## Pb₅CdSe₃Te₃ (space group P1, no. 1), Bi substituting for Te (next to 1 Cd and 5 Pb), 1 in every 6 substituted
PET-OMAD-S (machine-learned potential) results
substitution energy: 1.25 eV

## HfAu₂Al (space group P6₃/mmc, no. 194), (101̄0) facet, 3.8 Å thin film
r2SCAN+SOC results
computed band gap: 0.00 eV

## Bi₄STeSe₄ (space group Cm, no. 8)
r2SCAN+D3(BJ) results
energy of formation: -0.41 eV/atom

## InAs (space group P4₂/mnm, no. 136)
r²SCAN results
volume: 30.0 Å³/atom
experiment: InAs (F-43m): volume = 27.79 Å³/atom (diffraction)